Simulation summary

## (10-10) Hf2Mn3Ga surface [P63/mmc], 8.5 Å slab
HSEsol results
remark: doubtful: it includes the strain energy of another functional's geometry
surface energy: -0.7 J m⁻²

## CaTiGe2O7 [C2], F_O defect (site 2 of 4), 1 out of 21
r²SCAN+D3(BJ)-ATM results
remark: doubtful: it includes the strain energy of another functional's geometry
ΔE_sub: 0.5 eV

## Pd3In [Pm-3m], Bi substituting for Pd, 1 in 24
DFT (LDA) results
density of states within about 0.4 eV of the Fermi energy: 0.491 states/eV per atom

## LaYRhCu [F-43m]
DFT (r2SCAN) results
atomic volume: 22 A^3/atom

## Pb7S6Te [R-3m]
hybrid DFT (HSE06) results
theoretical largest gap near E_F: 0.853 eV
theoretical E_LUMO − E_HOMO: 0.853 eV

## zircon-type LuVO4 [I41/amd]
CAM-B3LYP results
theoretical largest gap near E_F: 7.744 eV
theoretical E_LUMO − E_HOMO: 7.744 eV
experiment: band gap = 3.76 eV (optical absorption)

## (11-20) Pb4GeTe5 surface [R-3m], 8.9 Å slab
HLE16 results
theoretical direct band gap: 1.559 eV

## Li3Ca2Sc3 [Amm2]
HSE12s results
density of states within about 0.4 eV of the Fermi energy: 1.052 states/eV per atom
largest normal-mode wavenumber at the simulation cell's Brillouin-zone center: 321.1 cm⁻¹

## Ta3Nb5P8 [Amm2]
DFT (r2SCAN) results
lattice parameter a: 3.331 angstrom
b: 6.660 angstrom
c-axis lattice parameter: 22.94 angstrom

## ScFeSi [I4/mmm]
HISS results
theoretical electronic band gap: 0.0 eV

## RuPd5Pt3 [Imm2]
DFT (LDA) results
theoretical electronic band gap: 0.0 eV

## (001) V2Pd5 surface [C2/c], 10.5 Å slab
HISS results
remark: doubtful
E_vac − E_F: 4.3 eV